Task: estimate the GGA-PBEsol result for a (100) slab of ZrNiSi2 (zirconium nickel silicide) (Pmn2_1) (9.6 Å thick).
Answer: ⟨dNN⟩ 2.416 Å, extent of the slab's atomic coordinates along the surface normal 7.966 Å and shortest interatomic distance d_min 2.275 Å

Q: What does r²SCAN give for a Ga-for-Al substitution (Ga_{Al}) (site 2 of 2) in In3Al2NAs4 (Cm) (substituted fraction x = 1/6)?
A: The calculated gap between the highest occupied and lowest unoccupied levels is 0.000 eV.

Task: estimate the LDA result for K2As2SnS6 (P-3).
Answer: volume 24.2 Å^3/atom
In experiments on it, the volume is 25.59 Å³/atom (293 K, diffraction).

Task: estimate the GGA-PBE result for a (111) slab of Mg2OsH6 (magnesium osmium hydride) (Fm-3m) (15.3 Å thick) (remark: doubtful: it includes the strain energy of another functional's geometry).
Answer: surface energy γ 0.43 J m-2

Q: What does PET-OMat-S (machine-learned potential) give for the (11-20) surface of α-Ta2C (P-3m1) (4.6 Å film)?
A: The surface energy γ is 3.28 J m-2.

Q: What does GGA-PBEsol give for a neutral Pt self-interstitial (Pt_{i}) in PtTe (platinum telluride) (R-3m) (28-atom simulation cell, Te-rich chemical potentials)?
A: The E_f is 1.23 eV.

Q: What does LDA give for a (0001) slab of LiHg3 intermetallic (P6_3/mmc) (9.4 Å thick)?
A: The near-Fermi-level density of states (DOS, window half-width ≈ 0.2 eV) is 0.331 states/eV per atom.

Task: estimate the GGA-PBE result for the (001) surface of PdSbTe (P213) (10.0 Å film).
Answer: calculated band gap Eg 0.00 eV
Experimentally, bulk PdSbTe (cobaltite type) has a band gap of 0 eV (a metal, no gap).

Task: estimate the GGA-PBE result for Ti4C3N (R-3m).
Answer: cell length a 3.050 Å and lattice constant c 29.85 Å

Task: estimate the PW91 result for an As-for-P substitution (As_{P}) in GaP (gallium phosphide) (R-3m) (+0.75% biaxial strain in the (0001) plane, 1/14 doping).
Answer: substitution energy E_sub 0.28 eV

Task: estimate the GGA-PBE result for ordered In0.25Al0.625Ga0.125 (Fmmm).
Answer: ρ_calc 4.583 g/cm3, ⟨dNN⟩ 2.901 Å, cell length a 6.016 Å, b lattice parameter 8.028 Å, lattice constant c 13.03 Å and mean separation ⟨d⟩ between aluminum and its 11 closest neighbors 2.976 Å

Task: estimate the HSE06@PBE result for the ordered Ga0.2Al0.8P (100) surface (Imm2) (3.9 Å thick).
Answer: calculated direct band gap 3.088 eV

Q: What does GGA-PBE give for ordered W0.5Mo0.5N (Cm)?
A: The mean separation ⟨d⟩ between molybdenum and its 6 closest neighbors is 2.192 Å.

Task: estimate the rSCAN result for a neutral Ga-on-In antisite (next to 4 Sb) in In3Ga2P3Sb2 (Cm) (30-atom cell, from the pure elements) (remark: doubtful: it includes the strain energy of another functional's geometry).
Answer: E_f -0.20 eV

Q: What does GGA-PBEsol give for a (010) slab of InGaAlAs3 (indium gallium aluminum arsenide) (Imm2) (4.1 Å thick)?
A: The surface energy γ is 0.56 J m-2.

Task: estimate the r²SCAN result for a (11-20) slab of HfTaC2 (hafnium tantalum carbide) (R-3m) (8.0 Å thick).
Answer: near-Fermi-level density of states (DOS, window half-width ≈ 0.2 eV) 0.252 states/eV per atom

Task: estimate the optB88-vdW result for a (110) slab of CdO (cadmium oxide) (F-43m) (5.5 Å thick).
Answer: ionization energy 5.80 eV

Task: estimate the PBE+D3(BJ) result for a neutral vacant S site (Va_{S}) (next to 3 Ti) in NbTiS4 (niobium titanium sulfide) (P-6m2) (24-atom supercell).
Answer: near-Fermi-level density of states (DOS, window half-width ≈ 0.4 eV) 0.533 states/eV per atom

Q: What does PBE+D3 give for the ordered In0.2Ga0.4Al0.4Sb (11-20) surface (R3m) (6.7 Å thick)?
A: The ionization energy is 4.60 eV.

Q: What does r²SCAN give for the ordered Ga0.2Al0.8Sb (11-20) surface (R3m) (8.7 Å thick)?
A: The ionization energy is 5.05 eV.

Task: estimate the GGA-PBEsol result for rock-salt BaTe.
Answer: direction-averaged hole mass mh (harmonic mean) 0.363 m₀ and highest zone-center phonon frequency of the computed cell 103.0 cm-1

Q: What does GGA-PBEsol give for EuInCdSb2 (P3m1)?
A: The volume is 29.2 Å^3/atom.

Task: estimate the GGA-PBEsol result for the (010) surface of IrPd3 (P21/m) (5.8 Å film).
Answer: work function φ 5.27 eV

Q: What does LDA+U give for a (010) slab of TaVO5 (tantalum vanadium oxide) (P2_1/m) (5.6 Å thick)?
A: The ionization energy is 6.99 eV.

Q: What does r2SCAN+rVV10 give for a neutral vacant Hf site (Va_{Hf}) in HfSiTe (P4/nmm) (24-atom supercell)?
A: The near-Fermi-level density of states (DOS, window half-width ≈ 0.4 eV) is 0.345 states/eV per atom.

Q: What does GGA-PBE give for a Hf-for-Ti substitution (Hf_{Ti}) in ordered Zr0.5Ti0.5N (R-3m) (substituted fraction x = 1/7)?
A: The cell length a is 3.151 Å, the lattice constant c is 15.38 Å, the mean dopant–neighbour distance over the 6 closest atoms is 2.213 Å and the lattice volume change on a per-atom basis is 1.654 %.

Task: estimate the PBE+D3(BJ) result for a neutral Se vacancy in WNbS2Se2 (P-6m2) (24-atom cell).
Answer: near-Fermi-level density of states (DOS, window half-width ≈ 0.4 eV) 0.316 states/eV per atom

Task: estimate the GGA-PBE result for a Ga-for-Mg substitution (Ga_{Mg}) in wurtzite MgTe (substituted fraction x = 1/18).
Answer: cell length a 4.614 Å, lattice constant c 7.500 Å, mean dopant–neighbour distance over the 4 closest atoms 2.854 Å and lattice volume change on a per-atom basis 0.280 %

Task: estimate the GGA-PBEsol result for the (100) surface of Cu2AlN2I (I-4m2) (7.6 Å film).
Answer: near-Fermi-level density of states (DOS, window half-width ≈ 0.2 eV) 0.649 states/eV per atom

Q: What does HSE03 give for a sheet of GeSb2Se2Te2 (R3m) (1-layer-thick film)?
A: The calculated band gap Eg is 0.74 eV.

Q: What does GGA-PBEsol give for the α-cristobalite SiO2 (001) surface (8.8 Å thick)?
A: The calculated direct band gap is 3.627 eV.
When bulk SiO2 (P42/mnm) is measured, the optical gap is 8.75 eV (single crystal, 290 K, optical absorption threshold).

Task: estimate the GGA-PBEsol result for YAlO3 (yttrium aluminum oxide) (R32).
Answer: ρ_calc 4.807 g/cm3, ⟨dNN⟩ 2.008 Å, cell length a 5.336 Å, lattice constant c 13.78 Å and mean separation ⟨d⟩ between yttrium and its 6 closest neighbors 2.257 Å
In the lab, YAlO3 (orthorhombic perovskite, Pnma) shows a density of 5.35 g/cm³.